First-principles data

r²SCAN run on (101̄1) Cu₈MgSc₃ surface (P3m1, trigonal) finished: specific surface energy = 1.58 J m-2
r2SCAN with independent particles and HSE06's gap run on As₄Cs₄GeSi (I222, orthorhombic), gap: HSE06, wavelength: 589, thickness: 500 finished: spread in the absorption edge across light polarizations = 0.06 eV, absorption coefficient at 589 nm = 0.90 per μm, maximum theoretical power conversion efficiency (PCE) of a solar absorber layer 500 nm thick = 14.8 %, independent-particle electronic dielectric constant = 6.15
r²SCAN run on Ba₂O₇SrTi₂ (I4/mmm, tetragonal) finished: net magnetic moment μ = 0.00 μB/atom
SCAN run on MnSiY (P4/nmm, tetragonal) finished: formation energy from the elements = -0.65 eV per atom
HSE run on Cd4MnTeSe4 (I-4) finished: computed direct gap E_g^dir = 1.48 eV
r²SCAN run on BaZrO3 (I4/mcm) finished: incompressibility = 161 GPa
r²SCAN run on Sr23CdSi8O40 (P4) finished: net magnetic moment μ = 0.00 μB/atom
HSE run on CsF₈TlZr (C2/c, monoclinic) finished: computed band gap E_g = 4.75 eV
a Pourbaix diagram (r2SCAN, with tabulated energies of ions and oxides) run on Ge₅Sb₅Ti₄W (P4/nmm, tetragonal), pH: 7 finished: energy above the Pourbaix hull at pH = 7 and E = 0 V = 1.08 eV per atom, proportion of atoms other than O and H forming aqueous or gaseous species at 0 V and pH 7 = 40 %, volume ratio of oxygen-containing solid products to the parent phase at pH 7 and 0 V = 0.4
r²SCAN run on AlBaLa₂NO₄ (I4/mcm, tetragonal) finished: electronic part of the relative permittivity at the r²SCAN level = 4.94
r²SCAN run on (213̄1) In₂Ni₃Sr surface (P6/mmm, hexagonal), NSP calculation finished: specific surface energy = 1.12 J m-2
r2SCAN+U run on CuO₆V₂ (P1̄, triclinic), element: O, face: (1 0 1) finished: O vacancy formation energy E_vac at the surface = 1.20 eV
r2SCAN+U run on CuBeO2 (P42/mmc), (101) surface (remark: may be polar) finished: specific surface energy = 1.46 J m-2
r²SCAN run on La3Y2Ga3O12 (Ia-3d) finished: formation energy from the elements = -3.21 eV per atom
HSE run on Br₂FSm (R3m, rhombohedral) (remark: 4f levels left out) finished: computed band gap E_g = 4.81 eV
HSE run on BaAl2Ir2O7 (P63/m) finished: computed band gap E_g = 3.23 eV